Calculated properties

Formula	Symmetry	System	experimental value	Theory	Result
HfZrTi2O8	C222	-	-	DFT (PBE)	atomic volume 13.0 Å^3/atom
orthorhombic ordered Ba0.5Sr0.5TaO3	Amm2	cell parameters taken from BaSrRu2O6	-	r2SCAN meta-GGA	mean density of states in a window of roughly ±0.2 eV centred on E_F 0.266 states/eV per atom
LiAu7O4	C2/m	-	-	MACE-MPA-0 (machine-learned potential)	enthalpy of formation -0.27 eV atom⁻¹
InSbSe3	-	two-dimensional (2D) nanosheet	-	MS2	computed band gap E_g 0.87 eV
EuTm2O4	Pnma	-	a = 9.99 Å (powder X-ray diffraction, on the paper's own axes)	PBE+U	lattice constant a 10.05 Å; lattice constant b 3.372 Å; unit cell dimension c 11.85 Å
orthorhombic CdNiVO4	Cmcm	-	-	PBE+U	lattice constant a 6.006 Å; lattice constant b 9.202 Å; unit cell dimension c 6.674 Å
kappa-Hf9W4S	-	+1% (0001) biaxial strain	-	MACE-MPA-0 (machine-learned potential)	E_strained − E_unstrained 2.294 meV atom⁻¹; mean biaxial stress (tension positive) 1.867 GPa
tetragonal ordered Hf0.75Ti0.25O2	I-42m	uniaxial strain ∥ [110]: -1.2%	-	PET-MAD-S 1.6 (machine-learned potential)	atomic volume 10.9 Å^3/atom
orthorhombic InCuO	Cmme	-	-	DFT (PBEsol)	maximum distance from In to its first-shell neighbors 2.338 Å
Pb2HfSnO6	Pmm2	-	-	DFT (PBEsol)	atomic volume 13.9 Å^3/atom
orthorhombic ordered Ba0.5Sr0.5RuO3	Imm2	-	-	SevenNet-0 (machine-learned potential)	atomic volume 13.0 Å^3/atom
W2SSeTe2	P3m1	at 2 GPa	-	rev-vdW-DF2	electron effective mass 0.45 m0
rhombohedral TiGe	R-3m	-	-	DFT-LDA	mean density of states in a window of roughly ±0.2 eV centred on E_F 0.978 states/eV per atom; average band velocity magnitude at E_F 3.727 10⁵ m/s
orthorhombic ordered In0.25Al0.75Sb	Amm2	uniaxial strain ∥ [001]: +1%	-	HSE06@PBE	computed band gap E_g 1.30 eV
CsCl-type cobalt monoaluminide	-	-	-	DFT (PBE)	mean density of states in a window of roughly ±0.2 eV centred on E_F 0.441 states/eV per atom; average band velocity magnitude at E_F 3.130 10⁵ m/s
trigonal TaWCrC	P-3m1	uniaxial strain ∥ [0001]: +2.4%	-	r2SCAN meta-GGA	computed band gap E_g 0.00 eV
rhombohedral K4AsF	R-3m	-	-	PBE+D3(BJ)	computed E_g^dir 0.697 eV
AgLaTa2O7	P4/mmm	-	-	DFT (PBEsol)	lattice constant a 3.820 Å; unit cell dimension c 10.94 Å; calculated density 7.500 g/cm³; average nearest-neighbor distance 2.097 Å
CsSr2AsI2	P-6m2	-	-	DFT (PBEsol)	bulk modulus B 23 GPa
CoAg3	Pmm2	-	-	PET-OMat-S (machine-learned potential)	bulk modulus B 101 GPa
trigonal ordered W0.5Mo0.5S1.5Se0.5	P3m1	-3% (0001) biaxial strain	-	SevenNet-l3i5+D3(BJ) (machine-learned potential)	atomic volume 17.2 Å^3/atom
rhombohedral CuCoNi2	R-3m	-	-	PET-OMat-S (machine-learned potential)	bulk modulus B 181 GPa
rhombohedral Ce2SrPbO6	R3	-3% (11-20) biaxial strain	-	HSEsol	computed E_g^dir 3.616 eV
trigonal ordered WS0.75Se1.25	P3m1	-	-	HSE06@PBE	computed band gap E_g 1.17 eV